First-principles data

- Ga5P2Sb3 in Imm2, (010) surface, 10.3 Å film: DFT-r2SCAN electron affinity 4.3 eV
- Au1 Ge1 Hf4 N2 in P$\bar{6}$m2, No. 187, neutral gold vacancy, 32-atom cell, from the pure elements: DFT-PBEsol defect formation energy 2.5 eV
- Mg5SSe4 in Immm: DFT-HSE06 calculated band-gap energy 2.7 eV
- hexagonal diamond silicon in P6$_{3}$/mmc, No. 194, substitutional cadmium dopant, 1 in 48: DFT-HSE06 (remark: doubtful) calculated widest DOS gap near the Fermi level E$_{F}$ 0.375 eV, total magnetization of the cell 2 μ_B [expt.: undoped Si (4-layer polytype, P63/mmc): band gap 1.2 eV (optical transmission)]
- CuAu-type copper indium sulfide, substitutional titanium on the indium site, 1 in 8: DFT-HSE06 calculated electronic gap between occupied and empty levels 1.352 eV, total magnetization of the cell 1 μ_B, largest atomic spin magnetic moment 0.828 μ_B
- L12 TaRh$_{3}$, substitutional zirconium on the tantalum site, 1 in 8: PET-OMat-S (machine-learned potential) ΔE$_{sub}$ -0.5 eV
- ordered In$_{0.25}$Ga$_{0.75}$S in Cm, No. 8: MACE-MPA-0+D3(BJ) (machine-learned potential) formation enthalpy -0.7 eV atom⁻¹
- Ga5AlN4P2 in R3, Fe substituting for Ga (next to 4 N), 1 in 10: DFT (LDA) total magnetization of the cell 4.959 μ_B, largest atomic spin magnetic moment 3.626 μ_B
- ordered BaSn$_{0.75}$Ge$_{2.25}$ in Cm, No. 8: DFT-HSE06 calculated band-gap energy 0.0 eV
- Ca1 F6 Mn1 in P312, No. 149, substitutional bismuth on the calcium site, 1 in 6: DFT-r2SCAN (remark: doubtful: two programs disagree under PBEsol) ΔE$_{sub}$ 5.8 eV
- As1 Fr3 in P6$_{3}$/mmc, No. 194, (0001) facet, 22.7 Å film: v2-sregTM (remark: doubtful) work function φ 1.8 eV
- ZrWO4 in I41/amd, neutral Ne interstitial, 24-atom cell: DFT-r2SCAN D(E) averaged from about 0.4 eV below to about 0.4 eV above E$_{F}$ 0.613 states/eV per atom
- Ba1 Cu2 Te2 in Pnma, No. 62, (010) facet, 4.4 Å film: HSEsol calculated band-gap energy 2.0 eV
- Co1 Ge4 Pt1 in R$\bar{3}$m, No. 166, (11$\bar{2}$0) facet, 4.1 Å film: BEEF-vdW D(E) averaged from about 0.2 eV below to about 0.2 eV above E$_{F}$ 0.547 states/eV per atom
- BaNiRuGe2 in I-4m2: optB88-vdW D(E) averaged from about 0.4 eV below to about 0.4 eV above E$_{F}$ 0.392 states/eV per atom
- Ag1 Ba1 In1 Mg2 in I4mm, No. 107, neutral interstitial oxygen, 45-atom cell: HISS D(E) averaged from about 0.4 eV below to about 0.4 eV above E$_{F}$ 0.562 states/eV per atom
- Bi5SbS4Te5 in Cm, sheet, 2 layers: DFT (LDA) electron affinity 5.0 eV
- Au2 Cu1 Sn4 in C2/m, No. 12: DFT-PBEsol D(E) averaged from about 0.2 eV below to about 0.2 eV above E$_{F}$ 0.332 states/eV per atom, Hill-averaged shear modulus G$_{H}$ 26.67 GPa, Hill Young's modulus E$_{H}$ 71.79 GPa, Hill-averaged Poisson ratio 0.346, polycrystalline P-wave velocity 3.359 km/s, polycrystalline transverse sound velocity 1.631 km/s
- Mo2 O9 Zn3 in P2$_{1}$/m, No. 11, substitutional hydrogen on the oxygen site (site 7 of 7), 1 in 18: DFT-HSE06 calculated widest DOS gap near the Fermi level E$_{F}$ 2.495 eV, calculated electronic gap between occupied and empty levels 2.495 eV, total magnetization of the cell 1 μ_B
- Ru2CoAl3 in P4/nmm, (100) surface, 4.1 Å film: DFT-PBEsol calculated band-gap energy 0.0 eV
- Bi2 Ni3 Te2 in C2/m, No. 12, (110) facet, 11.3 Å film: DFT (LDA) work function φ 4.6 eV
- VCo7 in P-6m2, neutral V-on-Co antisite (site 2 of 3), 24-atom cell, V-rich: DFT-PBEsol (remark: doubtful) defect formation energy -0.1 eV
- Ti2RuPt5 in Pbam: SCAN D(E) averaged from about 0.4 eV below to about 0.4 eV above E$_{F}$ 0.467 states/eV per atom
- L12 Au$_{3}$Cu, (311) facet, 4.8 Å film: DFT-HSE06 (remark: doubtful: it includes the strain energy of another functional's geometry) specific surface energy 1.0 J/m2